r²SCAN predicts that SrGaNbO5 (C2/c) has a theoretical bandgap of 3.50 eV.

In experiments on bulk Si (phase not stated), the band gap is 1.17 eV (near 0 K). r2SCAN+rVV10 predicts that the (110) face of elemental silicon (Si) (C2/m) (slab thickness 10.8 Å, H-passivated) has a theoretical bandgap of 2.11 eV.

HSE gives a (100)-oriented SrAs surface (Immm) (film thickness 6.9 Å) a theoretical bandgap of 0.26 eV.

vdW-DF-cx gives the (110) surface of MgSc2In (Pmmm) (7.7 Å film) a theoretical bandgap of 0.00 eV.

HSE predicts that a (100) surface slab of In₂Pd₄Ca (film thickness ~8 Å, plane indexed on the ordered lattice) has a theoretical bandgap of 0.00 eV.

HSE12s predicts that a (0001) surface slab of Sn₂Sc₆O (about 10 Å thick, orientation given in the ordered crystal's axes, with yttrium in place of the outermost scandium) has a theoretical bandgap of 0.00 eV.

GGA-PBEsol gives the (110) surface of MgZrRhIn (F-43m) (7.0 Å film) a theoretical bandgap of 0.00 eV.

In experiments on BaNb2O6 (C2221), the band gap is 3.77 eV (powder, diffuse reflectance). HSEsol gives barium metaniobate (BaNb₂O₆) (Pbam) a theoretical bandgap of 4.09 eV.